CuAgS2 [P21/c] was studied in PBE+D3(BJ) (remark: doubtful: it includes the strain energy of another functional's geometry), where its formation energy from the elements equals -0.1 eV/atom.
Al2NiCu5 [Pn-3m] was studied in PET-OMat-S (machine-learned potential), where its formation energy from the elements equals -0.2 eV/atom.
Within PET-OMAD-S (machine-learned potential), a sheet of SnGeSb4Te8 [C2/m] (1 layer) (remark: doubtful: it includes the strain energy of another functional's geometry) is found to have a formation energy from the elements of -0.1 eV/atom.
Ni3Sn4 [C2/m] was studied in LDA, where its formation energy from the elements equals -0.3 eV/atom. Experiment gives it a formation enthalpy of -177.3 kJ/mol.
Within rSCAN, tetragonal scheelite BiVO4 [I41/a] (remark: doubtful: it includes the strain energy of another functional's geometry) is found to have a formation energy from the elements of -2.2 eV/atom.
Within PBEsol, ScInAlGaO6 [R3] is found to have a formation energy from the elements of -2.6 eV/atom.
ordered Al1.5In4.5S7 [Pm] was studied in optB88-vdW (remark: doubtful: it includes the strain energy of another functional's geometry), where its formation energy from the elements equals -0.8 eV/atom.
Ag5Hg [P3m1] was studied in PBE+D3, where its formation energy from the elements equals 0.0 eV/atom.
rock-salt LuS was studied in PET-OMAD-S (machine-learned potential), where its formation energy from the elements equals -1.8 eV/atom. Experiment gives it a formation enthalpy of -416.6 kJ/mol, or -2.159 eV/atom (powder, 298 K, Knudsen effusion mass spectrometry with Gibbs-Duhem integration).
AgAl4 [R-3m] was studied in MACE-MPA-0 (machine-learned potential), where its formation energy from the elements equals 0.0 eV/atom.
CrMoW2C4 [Pmm2] was studied in LDA (remark: doubtful: it includes the strain energy of another functional's geometry), where its formation energy from the elements equals -0.2 eV/atom.
Within PBEsol, ordered Al1.25In0.75O3 [P1] is found to have a formation energy from the elements of -2.5 eV/atom.
Y2InSc2N5 [Immm] was studied in PET-MAD-S 1.6 (machine-learned potential), where its formation energy from the elements equals -1.6 eV/atom.
Within r²SCAN+D3(BJ), 2H-SnS2 [P-3m1] (remark: doubtful: it includes the strain energy of another functional's geometry) is found to have a formation energy from the elements of -0.6 eV/atom. In the lab, SnS2 (P-3m1) shows a formation enthalpy of -153.55 kJ/mol (298 K).
ZrMo2S6 [Cm] was studied in SCAN (remark: doubtful: it includes the strain energy of another functional's geometry), where its formation energy from the elements equals -1.1 eV/atom.
Within PBE, ordered Sn0.5Si0.5O2 [C2221] is found to have a formation energy from the elements of -2.0 eV/atom.
Nb3Ti2N5 [P-6m2] was studied in LDA, where its formation energy from the elements equals -1.7 eV/atom.
Within RPBE, rutile SnO2 [P42/mnm] (remark: doubtful: it includes the strain energy of another functional's geometry) is found to have a formation energy from the elements of -1.4 eV/atom. As measured, SnO2 (P42/mnm) has a formation enthalpy of -138.8 kcal/mol, or -2.006 eV/atom (rutile).
δ-HfN was studied in PBEsol, where its formation energy from the elements equals -2.0 eV/atom. In the lab, HfN (Fm-3m) shows a formation enthalpy of -88.2 kcal/mol (B1, 298 K).
Within PBEsol, Rb3Cs3Cl3IBr2 [Cmm2] is found to have a formation energy from the elements of -1.9 eV/atom.
Within PET-OMAD-S (machine-learned potential), Al3GaAs4 [P-43m] is found to have a formation energy from the elements of -0.4 eV/atom.
Within PET-OMat-S (machine-learned potential), ordered Cd0.6Zn0.4S [Cm] is found to have a formation energy from the elements of -0.7 eV/atom.
Within PET-OMat-S (machine-learned potential), Co6TiSi3Ge3 [P3m1] is found to have a formation energy from the elements of -0.4 eV/atom.
Within PET-MAD-S 1.6 (machine-learned potential), GaF3 [R-3c] is found to have a formation energy from the elements of -2.9 eV/atom. When it is measured, the formation enthalpy is -1175 kJ/mol.
Within PBEsol, ZnHgCdS3 [P3m1] is found to have a formation energy from the elements of -0.5 eV/atom.
PdSeS [P213] was studied in PBEsol (remark: doubtful: it includes the strain energy of another functional's geometry), where its formation energy from the elements equals -0.3 eV/atom.
Within PBEsol+D3(BJ), MgCdCaO3 [C2/m] (remark: doubtful: it includes the strain energy of another functional's geometry) is found to have a formation energy from the elements of -2.3 eV/atom.
Within revPBE, SiGe [Iba2] (remark: doubtful: it includes the strain energy of another functional's geometry) is found to have a formation energy from the elements of 0.2 eV/atom.
Within PBE+D3(BJ), WMo2Se6 [Cm] is found to have a formation energy from the elements of -0.6 eV/atom.
A two-dimensional (2D) nanosheet of MoTaTeSe3 was studied in WC, where its formation energy from the elements equals -0.6 eV/atom.
AlScBr6 [R-3] was studied in PW91 (remark: doubtful: it includes the strain energy of another functional's geometry), where its formation energy from the elements equals -1.4 eV/atom.
Within PET-OMat-S (machine-learned potential), β-AlH3 is found to have a formation energy from the elements of 0.0 eV/atom. As measured, it has a formation enthalpy of -8.001 kJ/mol (powder, DSC).